{"compound": "cubic Al4N3P", "space_group": "P-43m, no. 215", "method": "PBEsol", "GH [GPa]": 82.24, "aggregate Young's modulus Y (VRH) [GPa]": 209.8, "elastic stiffness coefficient c11 [GPa]": 224.5, "elastic stiffness coefficient c12 [GPa]": 121.4, "elastic stiffness coefficient c44 [GPa]": 112.5, "ν_VRH": 0.276}
{"compound": "Heusler Co2FeSi", "system": "+1.5% biaxial strain parallel to (001)", "method": "PET-OMat-S (machine-learned potential)", "E_strain [meV per atom]": 2.289, "mean in-plane stress (negative in compression) [GPa]": 2.358}
{"compound": "tetragonal CsH2I4K", "space_group": "I422, no. 97", "method": "PET-MAD-S 1.6 (machine-learned potential)", "V/N [Å3/atom]": 39}
{"compound": "tetragonal BMg3N3", "space_group": "P4/mmm, no. 123", "system": "+2% biaxial strain parallel to (001)", "experimental value": "unstrained BMg3N3 (P63/mmc): volume = 12.46 Å³/atom (diffraction)", "method": "PBEsol", "V/N [Å3/atom]": 11}
{"compound": "monoclinic P5Y", "space_group": "P2_1/m, no. 11", "system": "under uniaxial strain of -0.8% in the [010] direction", "method": "HSE06", "remark": "without LO-TO splitting", "highest Γ-point phonon frequency [1/cm]": 525}
{"compound": "Hf2Mo", "space_group": "I4/mmm", "method": "RPA@PBEsol", "remark": "doubtful: it includes the strain energy of another functional's geometry", "formation energy per atom [eV/atom]": 0.0}
{"compound": "cubic F6K2MgZn", "space_group": "Fm-3m, no. 225", "method": "PBEsol", "V/N [Å3/atom]": 13}
{"compound": "SnSi7", "space_group": "Amm2", "system": "+2.25% uniaxial strain along [001], other dimensions held", "method": "PBEsol", "remark": "doubtful: the gap is so narrow that the bands may be crossed or inverted", "computed minimum direct energy gap [eV]": 0.297}